First-principles data

Crystal, Symmetry, Case, Theory, Remark, Calculated energy band gap [eV], expt.
GeBi4Te7, "P-3m1, no. 164", +1% biaxial strain in the (0001) plane, LDA, -, 0.28, "unstrained GeBi4Te7 (P-3m1): band gap = 0.21 eV (powder, temperature dependence of resistivity in the intrinsic region)"
GaAl3Sb4, "Cm, no. 8", -, HSE06@PBE, -, 1.33, -
tetradymite-type Sb2SeTe2, R-3m, +0.8% biaxial strain in the (0001) plane, HSEsol, "doubtful: the step to a band edge, which was taken from another method's bands, may not hold here", 0.00, "unstrained Sb2SeTe2 (R-3m): band gap = 0.34 eV (296 K, optical transmission)"
AgSn4, P-6m2, -, RPBE, -, 0.00, -
CsRbO, F-43m, -0.5% biaxial strain in the (001) plane, r2SCAN, -, 1.92, -
KNaTa2O6, P4/mmm, -, HSE06, -, 3.66, -
Ba2SrTi3O9, "P4/mmm, no. 123", -, B3LYP, -, 3.58, -
ScTeCl, -, atomically thin sheet, PBE, -, 2.05, -